Computed values

Q: What does r²SCAN give for FeV (space group Pm-3m) (-3% biaxial strain in the (001) plane, other dimensions held) (remark: doubtful; without LO-TO splitting)?
A: The highest phonon wavenumber at q = 0 (without LO–TO splitting) is 233 cm-1.

Q: What does GGA-PBEsol give for LiYTe2 (space group P3m1)?
A: The stiffness matrix element C13 is 17.63 GPa, the stiffness matrix element C33 is 47.63 GPa, the stiffness matrix element C44 is 1.07 GPa and the Hill-averaged Poisson ratio is 0.390.

Q: What does PET-OMat-S (machine-learned potential) give for WMoRuNi (space group Pmmm, #47) (remark: without LO-TO splitting)?
A: The highest phonon wavenumber at q = 0 (without LO–TO splitting) is 228 cm-1.

Task: estimate the PET-OMAD-S (machine-learned potential) result for Y3Zn2CdIn6 (space group C2/m) (+2% uniaxial strain along [010], other dimensions held) (remark: without LO-TO splitting).
Answer: highest phonon wavenumber at q = 0 (without LO–TO splitting) 183 cm-1

Q: What does GGA-PBEsol give for TiHf2CN2 (space group I4mm, #107)?
A: The density of states within about 0.2 eV of the Fermi energy is 0.317 states/eV per atom, the modulus of rigidity (Hill average) is 190.6 GPa, the Young's modulus E in the Hill approximation is 462.5 GPa, the stiffness matrix element C11 is 507.9 GPa, the stiffness matrix element C12 is 184.3 GPa and the stiffness matrix element C13 is 115.3 GPa.

Q: What does PET-MAD-S 1.6 (machine-learned potential) give for Pb6SnSe7 (space group R-3m, #166)?
A: The bulk modulus K is 47 GPa.

Task: estimate the GGA-PBEsol result for PbLa2SnO6 (space group R3, #146).
Answer: bulk modulus K 96 GPa

Q: What does GGA-PBEsol give for Zn2Ga3AlO8 (space group R-3m, #166) (-3% biaxial strain in the (0001) plane) (remark: without LO-TO splitting)?
A: The highest phonon wavenumber at q = 0 (without LO–TO splitting) is 739 cm-1.

Q: What does vdW-DF2 give for RbK2ScBr6 (space group R3) (remark: doubtful)?
A: The mh* (harmonic average over directions) is 6.968 m0.

Task: estimate the MACE-MPA-0 (machine-learned potential) result for LaHfNi2 (space group Amm2, #38).
Answer: lowest zone-center optical phonon frequency (negative if imaginary) 76.58 cm-1

When unstrained Pt3In (Pm-3m) is measured, the volume is 15.86 Å³/atom (diffraction).
Task: estimate the HISS result for Cu3Au-type Pt3In (+0.8% biaxial strain in the (111) plane).
Answer: atomic volume 16 Å³ per atom

Q: What does r²SCAN give for RbZnInBr6 (space group P312, #149)?
A: The lowest zone-center optical phonon frequency (negative if imaginary) is 45.52 cm-1, the mean electronic dielectric constant ε∞ is 3.105, the mean long-wavelength refractive index is 1.762 and the extraordinary minus ordinary refractive index is -0.174.

Q: What does GGA-PBEsol give for Mg2PtPd (space group P4/mmm, #123)?
A: The mean ρ0 × λ over crystal directions is 12.00 10⁻¹⁶ Ω m², the (ρλ)_ab is 14.09 10⁻¹⁶ Ω m², the (ρλ)_c is 9.258 10⁻¹⁶ Ω m², the Hill-averaged Poisson ratio is 0.307, the longitudinal wave velocity of the polycrystalline aggregate is 4.501 km/s and the transverse wave speed cT in a polycrystalline solid is 2.375 km/s.

Q: What does r2SCAN+D4 give for CdZn4SeTe4 (space group R3m, #160) (+1.2% biaxial strain in the (10-10) plane)?
A: The atomic volume is 29 Å³ per atom.

Task: estimate the r²SCAN result for Ga2SiSe (space group I-42d) (-1% biaxial strain in the (100) plane).
Answer: unit-cell parameter c 11.37 Å, mass density 4.468 g/cc, average nearest-neighbour interatomic distance 2.419 Å, shortest Si nearest-neighbour distance 2.376 Å, longest center-to-vertex distance in the Si coordination polyhedron 2.378 Å and strain perpendicular to the (100) plane 0.946 %

Task: estimate the MACE-MPA-0 (machine-learned potential) result for Al4TiO8 (space group C2/m, #12).
Answer: bulk modulus K 166 GPa

Q: What does MACE-MPA-0 (machine-learned potential) give for MgYTeSe (space group Cm, #8)?
A: The highest zone-center phonon frequency of the computed cell is 187.2 cm-1.

Q: What does HSE12s give for CuPSe (space group Pnma, #62)?
A: The calculated electronic band gap is 0.0 eV.

Q: What does LAK give for Ta2NbMo3 (space group R-3m, #166)?
A: The density of states within about 0.2 eV of the Fermi energy is 0.581 states/eV per atom.

Q: What does GGA-PBEsol give for Cu3BiSe4 (space group C2/m, #12)?
A: The formation enthalpy is -0.1 eV per atom.

Task: estimate the r²SCAN result for Mg4ZnS2Se3 (space group Imm2) (+1.5% biaxial strain in the (001) plane).
Answer: atomic volume 24 Å³ per atom

Q: What does r²SCAN give for SrMoF6 (space group P312, #149)?
A: The formation enthalpy is -3.3 eV per atom.

Task: estimate the LDA result for Hf2Pd2LiAg (space group Amm2, #38).
Answer: density of states within about 0.2 eV of the Fermi energy 0.389 states/eV per atom

Q: What does r²SCAN give for BeZnSe2 (space group R3m) (+1% uniaxial strain along [0001])?
A: The mean transverse normal strain is -0.223 %.

Q: What does GGA-PBEsol give for MgMnNi2C (space group P4/mmm, #123) (remark: not the ground state)?
A: The bulk modulus K is 186 GPa.

Task: estimate the GGA-PBEsol result for AgIn2NiBiSb (space group C2, #5) (at 4 GPa) (remark: without LO-TO splitting).
Answer: highest phonon wavenumber at q = 0 (without LO–TO splitting) 184 cm-1

Task: estimate the GGA-PBEsol result for W3Te4 (space group P63/m, #176) (+3% uniaxial strain along [1-100]).
Answer: atomic volume 24 Å³ per atom

Q: What does M11-L give for LaAgO3 (space group R-3c)?
A: The density of states within about 0.2 eV of the Fermi energy is 0.197 states/eV per atom.

Task: estimate the OFR2 result for ZnNiP (space group P4/nmm, #129).
Answer: atomic volume 13 Å³ per atom

Q: What does HSE give for Zr4BiAs3Se4 (space group Cm, #8)?
A: The calculated electronic band gap is 0.0 eV.

Task: estimate the GGA-PBEsol result for LaYSb2B2N2 (space group P4mm).
Answer: formation enthalpy -0.4 eV per atom

Q: What does r²SCAN give for SrHg3Ga (space group I4mm, #107)?
A: The density of states within about 0.2 eV of the Fermi energy is 0.411 states/eV per atom.